Computed values

K₄H₂ClBr (space group P2/m, #10) (biaxially strained by -3% in the (001) plane) was studied in HSE, where its unit-cell edge length a equals 7.283 angstrom, its length of lattice vector b equals 4.202 angstrom, its c equals 7.675 angstrom, its D_calc equals 2.040 g cm⁻³, its mean nearest-neighbor separation equals 2.961 angstrom and its minimum first-shell coordination distance d_min of K equals 2.884 angstrom.
B2 CoGa (space group Pm-3m, #221) (at p = 6 GPa) was studied in r²SCAN, where its unit-cell edge length a equals 2.817 angstrom, its D_calc equals 9.553 g cm⁻³, its mean nearest-neighbor separation equals 2.440 angstrom, its minimum first-shell coordination distance d_min of Co equals 2.440 angstrom, its distance from Co to its farthest first-shell neighbor equals 2.440 angstrom and its (V − V_0)/V_0 equals -2.761 %. In experiments on CoGa (CsCl type, Pm-3m) at ambient pressure, a = 2.88 Å.
Within r²SCAN, pyrochlore Sc2Si2O7 (space group Fd-3m) (-1% biaxial strain in the (111) plane) is found to have a unit-cell edge length a of 9.249 angstrom, a D_calc of 4.334 g cm⁻³, a mean nearest-neighbor separation of 1.831 angstrom, a minimum first-shell coordination distance d_min of O of 1.762 angstrom, a distance from O to its farthest first-shell neighbor of 2.010 angstrom and a (111) out-of-plane strain of 0.776 %. In the lab, unstrained Sc2Si2O7 (Fd-3m) shows a = 9.287 Å (powder, X-ray diffraction). In the lab, unstrained Sc2Si2O7 (pyrochlore, Fd-3m) shows a density of 4.28 g/cm³.
Within r²SCAN, K₂Li₄LaAcAs₄ (space group C2/m, #12) (biaxially strained by +1% in the (001) plane) is found to have a unit-cell edge length a of 19.27 angstrom, a length of lattice vector b of 4.536 angstrom, a c of 7.769 angstrom, a D_calc of 4.142 g cm⁻³, a mean nearest-neighbor separation of 2.831 angstrom and a minimum first-shell coordination distance d_min of La of 3.181 angstrom.
In₂BP₃ (space group I-4m2, #119) (biaxially strained by -0.5% in the (001) plane) was studied in r²SCAN, where its unit-cell edge length a equals 3.751 angstrom, its c equals 17.29 angstrom, its D_calc equals 4.550 g cm⁻³, its mean nearest-neighbor separation equals 2.312 angstrom, its minimum first-shell coordination distance d_min of B equals 2.144 angstrom and its distance from B to its farthest first-shell neighbor equals 2.144 angstrom.
Within r²SCAN, TaRu3 (space group Pm-3m) is found to have a unit-cell edge length a of 3.872 angstrom, a D_calc of 13.85 g cm⁻³, a mean nearest-neighbor separation of 2.738 angstrom and a mean Ru–neighbor distance (12 nearest neighbors) of 2.738 angstrom.
Within r²SCAN, TaNbW₂Mo₈ (space group P-1, #2) (biaxially strained by -1.2% in the (100) plane) is found to have a unit-cell edge length a of 5.296 angstrom, a length of lattice vector b of 6.273 angstrom, a c of 6.848 angstrom, a D_calc of 12.32 g cm⁻³, a mean nearest-neighbor separation of 2.704 angstrom and a minimum first-shell coordination distance d_min of Ta of 2.743 angstrom.
BaSr₂Pb₃S₆ (space group C2/m, #12) was studied in HSE, where its unit-cell edge length a equals 7.448 angstrom, its length of lattice vector b equals 12.89 angstrom, its c equals 7.435 angstrom, its D_calc equals 5.559 g cm⁻³, its mean nearest-neighbor separation equals 2.972 angstrom and its conventional unit-cell parameter β equals 109.5 degrees.
MgZn2O3 (space group I-4m2) was studied in r²SCAN, where its unit-cell edge length a equals 3.236 angstrom, its c equals 13.56 angstrom, its D_calc equals 4.748 g cm⁻³, its mean nearest-neighbor separation equals 1.970 angstrom, its minimum first-shell coordination distance d_min of Zn equals 1.978 angstrom and its distance from Zn to its farthest first-shell neighbor equals 1.982 angstrom.
Within GGA-PBEsol, Fe3GaAl2 (space group P4/mmm) (-2.4% biaxial strain in the (001) plane) is found to have a unit-cell edge length a of 2.782 angstrom, a c of 8.775 angstrom, a D_calc of 7.118 g cm⁻³, a mean nearest-neighbor separation of 2.444 angstrom, a minimum first-shell coordination distance d_min of Ga of 2.448 angstrom and a distance from Ga to its farthest first-shell neighbor of 2.448 angstrom.
SrTiSb (space group I4/mmm, #139) (biaxially strained by -0.5% in the (110) plane) was studied in r²SCAN, where its unit-cell edge length a equals 4.377 angstrom, its c equals 17.20 angstrom, its D_calc equals 5.187 g cm⁻³, its mean nearest-neighbor separation equals 3.021 angstrom, its minimum first-shell coordination distance d_min of Sb equals 2.910 angstrom and its distance from Sb to its farthest first-shell neighbor equals 3.262 angstrom.
Within r²SCAN, ScInN₂ (space group Pmmn, #59) (-1% axial strain in the [001] direction) is found to have a unit-cell edge length a of 3.263 angstrom, a length of lattice vector b of 4.614 angstrom, a c of 6.384 angstrom, a D_calc of 6.489 g cm⁻³, a mean nearest-neighbor separation of 2.254 angstrom and a minimum first-shell coordination distance d_min of Sc of 2.220 angstrom.
Within r²SCAN, SiC (space group Imm2, #44) (at p = 8 GPa) is found to have a unit-cell edge length a of 3.033 angstrom, a length of lattice vector b of 5.580 angstrom, a c of 5.131 angstrom, a D_calc of 3.067 g cm⁻³, a mean nearest-neighbor separation of 1.731 angstrom and a minimum first-shell coordination distance d_min of C of 1.607 angstrom. As measured, SiC (4-layer polytype, P63mc) at ambient pressure has a density of 3.19 g/cm³ (ceramic, sintered, mixed 4H/6H, powder with 0.22 wt% O).
Within r²SCAN, MgScCu₄ (space group F-43m, #216) (+2% axial strain in the [111] direction) is found to have a unit-cell edge length a of 7.028 angstrom, a D_calc of 6.191 g cm⁻³, a mean nearest-neighbor separation of 2.608 angstrom, a minimum first-shell coordination distance d_min of Cu of 2.456 angstrom, a distance from Cu to its farthest first-shell neighbor of 2.517 angstrom and an average lateral strain of -0.439 %.
Mo₃S₂SeTe₃ (space group Cm, #8) was studied in r²SCAN+D3(BJ), where its unit-cell edge length a equals 13.55 angstrom, its length of lattice vector b equals 3.376 angstrom, its c equals 10.85 angstrom, its D_calc equals 6.804 g cm⁻³, its mean nearest-neighbor separation equals 2.517 angstrom and its conventional unit-cell parameter β equals 126.8 degrees.
Within r²SCAN, Li₂PbGeS₃Se (space group Cm, #8) (biaxially strained by +1% in the (010) plane) is found to have a unit-cell edge length a of 8.091 angstrom, a length of lattice vector b of 9.181 angstrom, a c of 6.199 angstrom, a D_calc of 4.407 g cm⁻³, a mean nearest-neighbor separation of 2.377 angstrom and a minimum first-shell coordination distance d_min of Li of 2.434 angstrom.